First-principles data

Compound & Symmetry & Functional & B_0 [GPa] & observed \\
\hline
hexagonal NbP & P6̄m2 & MACE-MPA-0 (machine-learned potential) & 200 & NbP (I41md): bulk modulus = 207 GPa (synchrotron XRD in a diamond anvil cell) \\
cubic C₄TaTi₃ & Pm3̄m & r²SCAN & 286 & - \\
zinc-blende ZrC & F-43m & WC & 158 & ZrC (Fm-3m): bulk modulus = 226 GPa (initial value from lattice parameter compression, shock-based marker pressure scale, high-pressure X-ray diffraction) \\
La2SSe2 & P-6m2 & PBE+D4 & 51 & - \\
β′-ZnAg & Pm-3m & PBE & 92 & - \\
PbCaSn2O6 & P4/mmm & SevenNet-l3i5 (machine-learned potential) & 145 & - \\
Fe2CuNi & R-3m & SevenNet-0 (machine-learned potential) & 157 & - \\
cubic W & Im3̄m & r²SCAN & 320 & bulk modulus = 311 GPa (bcc) \\
cubic GaLi₃ & Fm3̄m & PBE+D3 & 28 & - \\
trigonal Mg₃SSeTe & P3m1 & PW91 & 42 & - \\
simple cubic Ge & - & r²SCAN & 81 & Ge (diamond cubic, Fd-3m): bulk modulus = 77 GPa \\
cubic RbGeBr3 & Pm-3m & LDA & 29 & - \\